DFT results

formula & space group & experiment & functional & result \\
\hline
KMn2Zn2As3 & Pmmm & - & r²SCAN & density 4.81 g/cm³; cohesive energy 2.84 eV/atom \\
NiPd₂Cu & R3̄m & - & r²SCAN & volume 13.3 Å³ per atom \\
TlIr₂Te₂Cl₃ & Cmcm & - & HSE06 & theoretical band gap 1.75 eV \\
Ce₄NiSb₄ & Immm & - & r²SCAN & largest atomic moment 1.04 μB; magnetisation 0.17 T; size of the spin polarisation at Fermi level 80 %; lead of parallel spins over the best other order -1 meV per magnetic atom \\
Pd₂TiIn & Fm3̄m & - & PBE & density 9.27 g/cm³; cohesive energy 4.32 eV/atom; states at Fermi level 0.92 per eV per atom \\
dimorphite (tetraarsenic trisulfide) & - & density = 3.58 g/cm³ (dimorphite (II), natural mineral) & r2SCAN+D4 & density 3.55 g/cm³; energy above competing phases 12 meV/atom \\
Zr₆Os₇Si₅ & Imm2 & - & PBE & magnetic moment 0.00 μB per atom \\
NaCrGe2O6 & C2/c & volume = 11.41 Å³/atom (295 K, diffraction) & PBE & volume 11.9 Å³ per atom \\
DyIrSb & Pnma & - & PBE & formation energy -0.88 eV per atom \\
CsAcMo₂O₈ & P3̄m1 & - & HSE06 & volume 23.3 Å³ per atom \\
BaLuF₅ & C2/c & - & PBE & density 6.39 g/cm³; energy above competing phases 1 meV/atom; cohesive energy 5.68 eV/atom \\
barium amide (Ba(NH₂)₂) & I4mm & - & G0W0 from r2SCAN, before the exciton & theoretical band gap by G0W0, before the exciton 4.66 eV \\
BaNiC₂ & Cmcm & - & r2SCAN+rVV10 & magnetic moment 0.00 μB per atom \\
FeCrVO7 & R3 & - & PBE+U & volume 17.6 Å³ per atom \\
CsRb₂Au(N₃)₂ & P4/nbm & - & HSE06 & theoretical band gap 2.84 eV \\
lithium chloride (LiCl) & P6₃/mmc & LiCl (Fm-3m): density = 2.068 g/cm³ (single crystal, 295 K), cohesive energy = 162.6 kcal/mol, or 3.526 eV per atom (298 K) & PBE & density 1.75 g/cm³; cohesive energy 3.37 eV/atom \\
wurtzite-derived Mg₂SbN₃ & - & - & r²SCAN & shear modulus 65 GPa; Young's modulus 165 GPa \\
MgAl₂Se₄ & R3̄m & - & HSEsol & volume 24.0 Å³ per atom \\
NaBiCd₂F₈ & I4/mmm & - & r²SCAN & formation energy -2.62 eV per atom \\
LiCuCrF₆ & C2 & - & r2SCAN+U & largest atomic moment 2.35 μB; magnetisation 0.25 T; lead of parallel spins over the best other order -24 meV per magnetic atom \\
LaCuGa₃ & I4mm & volume = 19.17 Å³/atom (293 K, diffraction) & r²SCAN & volume 19.1 Å³ per atom \\
palladium(II) selenide (PdSe) & P4₂/m & - & r²SCAN & bulk modulus 103 GPa \\
cubic ruthenium ditelluride & - & volume = 21.75 Å³/atom (diffraction) & r²SCAN & volume 22.3 Å³ per atom \\
LiLaMn2O6 & Pmc21 & - & r²SCAN & largest atomic moment 2.36 μB; magnetisation 0.00 T; lead of parallel spins over the best other order -24 meV per magnetic atom \\